First-principles data

- Al₃As₂P (No. 25): r²SCAN harmonic mean of the directional hole effective masses 0.408 m_e
- Al₃AsNP (No. 44), +0.5% uniaxial deformation along [010]: r2SCAN0 calculated energy band gap 2.2 eV
- Ca₃GeS₈Sr₃ (No. 166): SevenNet-0 (machine-learned potential) formation energy from the elements -1.7 eV per atom
- KPZn (No. 187): MACE-MPA-0+D3(BJ) (machine-learned potential) cell volume per atom 24 Å^3/atom [experimental value: KPZn (P63/mmc): volume = 24.48 Å³/atom (diffraction)]
- trirutile-type Bi₂MgO₆, +2% uniaxial deformation along [001]: GGA-PBEsol wavenumber of the lowest-lying optical phonon at the Brillouin zone centre (negative if imaginary) 65.84 cm-1
- h-boron nitride (No. 194), [1-100], [0001] shear strain component = +4.5%: LDA E_strain 0.336 meV per atom, τ 0.267 GPa
- ZnAl2HfN4 (I-42m): HSE second-order elastic constant C33 275.5 GPa, second-order elastic constant C44 104.6 GPa, Poisson's ratio (Hill) 0.309, longitudinal sound velocity vl (polycrystalline) 6.830 km/s, polycrystalline transverse sound velocity 3.589 km/s, Debye temperature from elastic constants 523.8 K
- VAu (P4/mmm), on the lattice of VPt: HSE calculated energy band gap 0.0 eV
- Ba₂O₆ScTa (No. 123): GGA-PBEsol (remark: doubtful) harmonic mean of the directional hole effective masses 0.726 m_e
- FrLiHgS2 (I-4m2): PET-MAD-S 1.6+D3(BJ) (machine-learned potential) cell volume per atom 27 Å^3/atom
- CaMg₆N₆Sr₂ (No. 162): GGA-PBEsol low-frequency dielectric constant 20
- CaF₆Hf (No. 12): DSH calculated energy band gap 14.1 eV
- AgAsSr₂ (No. 166), constrained to the Sr₂AgP lattice: r²SCAN calculated energy band gap 0.5 eV
- B₂CoIr₂Sc (No. 66), (010)-plane biaxial strain: -1%: r²SCAN wavenumber of the lowest-lying optical phonon at the Brillouin zone centre (negative if imaginary) -27.02 cm-1
- GeSiTi (No. 43): GGA-PBEsol density of electronic states g(E) within roughly 0.2 eV on either side of the Fermi level 0.363 states/eV per atom, Drude plasma energy ħω_p averaged over directions 4.992 eV, direction-averaged ρλ 13.12 10⁻¹⁶ Ω m²
- Ba₃O₄Zn (No. 167): r2SCAN+D4 low-frequency dielectric constant 22
- AgCuSe₄SiZn (No. 82), (100)-plane biaxial strain: -0.5%: HSE calculated direct gap Eg,dir 1.436 eV, E_strain 0.242 meV per atom, average in-plane stress (tensile positive) -0.346 GPa
- Pt4S3Se5 (P3m1): HSE12s calculated energy band gap 0.3 eV
- S₃SeSn₂ (No. 166), (0001)-plane biaxial strain: -1.2%: GGA-PBEsol (remark: without LO-TO splitting) top zone-centre optical mode 309 cm-1
- chromium disilicide (No. 123): r²SCAN (remark: not the ground state) formation energy from the elements -0.1 eV per atom [experimental value: CrSi2 (P6222): formation enthalpy = -80 kJ/mol (298 K)]
- Br₆PdPt (No. 148): PET-OMat-S (machine-learned potential) (remark: without LO-TO splitting) top zone-centre optical mode 190 cm-1
- rhombohedral vanadium sesquioxide: GGA-PBEsol lattice parameter a 4.774 Å, c-axis length 14.23 Å, ρ_calc 5.316 g cm⁻³, average nearest-neighbor distance ⟨dNN⟩ 1.947 Å, distance from oxygen to the closest atom in its first coordination shell 1.947 Å, longest center-to-vertex distance in the O coordination polyhedron 2.012 Å [experimental value: a = 4.954, c = 13.989 Å (295 K, powder XRD), density = 4.87 g/cm³ (293 K)]
- Ag₃Pt (No. 221): PET-OMAD-S (machine-learned potential) wavenumber of the lowest-lying optical phonon at the Brillouin zone centre (negative if imaginary) 113.2 cm-1
- Sc2GeS (R-3m): r²SCAN electrical resistivity at 300 K 26 micro-ohm cm